Computed values

Ruddlesden-Popper strontium orthotitanate (space group #139) by r2SCAN meta-GGA (remark: without LO-TO splitting) → highest-frequency Γ mode without LO–TO splitting 563 cm⁻¹; vs experimental value: highest zone-centre phonon 578 cm⁻¹ (powder, Raman)
LaH2F (space group #191), -0.8% [11-20] uniaxial strain by SevenNet-0 (machine-learned potential) (remark: without LO-TO splitting) → highest-frequency Γ mode without LO–TO splitting 1201 cm⁻¹
Ti3Co2Ni2Si5 (space group #25) by MACE-MPA-0 (machine-learned potential) (remark: without LO-TO splitting) → highest-frequency Γ mode without LO–TO splitting 332 cm⁻¹
BaSrZr2O6 (space group #38), initial space group Amm2 by rigid-ion Morse (force field) (remark: doubtful; without LO-TO splitting) → highest-frequency Γ mode without LO–TO splitting 872 cm⁻¹